Calculated properties

- triclinic TaCuRb2Se4 in No. 2: r2SCAN meta-GGA unit-cell parameter a 5.759 Å, b 7.612 Å, cell parameter along the c axis 12.76 Å
- monoclinic Ga4In2As5Sb in No. 6, Sn_Ga (site 1 of 4), 1 in 8: r2SCAN meta-GGA unit-cell parameter a 7.337 Å, b 4.204 Å, cell parameter along the c axis 10.26 Å, mean dopant–neighbour distance over the 4 closest atoms 2.716 Å, lattice volume change on a per-atom basis 2.903 %
- monoclinic In5N4P in No. 8: r2SCAN meta-GGA unit-cell parameter a 6.300 Å, b 3.636 Å, cell parameter along the c axis 15.29 Å
- Ta4Nb4AsP7 in Cm, Zr substituting for Ta (site 2 of 4), 1 in 8: r2SCAN meta-GGA unit-cell parameter a 15.30 Å, b 3.357 Å, cell parameter along the c axis 12.01 Å, mean dopant–neighbour distance over the 6 closest atoms 2.605 Å, lattice volume change on a per-atom basis 1.109 %
- orthorhombic AlPd2 in No. 62, Mn_Al, 1 in 8: DFT (PBEsol) unit-cell parameter a 5.370 Å, b 4.065 Å, cell parameter along the c axis 7.781 Å, mean dopant–neighbour distance over the 10 closest atoms 2.667 Å, lattice volume change on a per-atom basis 0.174 %
- hexagonal Ni12Sc2P7 in No. 174: r2SCAN meta-GGA unit-cell parameter a 8.920 Å, cell parameter along the c axis 3.574 Å; vs experiment: a = 9.074, c = 3.592 Å (295 K, diffraction)
- tetragonal Ni2RuW in No. 123: r2SCAN meta-GGA unit-cell parameter a 3.634 Å, cell parameter along the c axis 3.782 Å
- tetragonal Pd9TiTe2 in No. 123: r2SCAN meta-GGA unit-cell parameter a 3.967 Å, cell parameter along the c axis 12.38 Å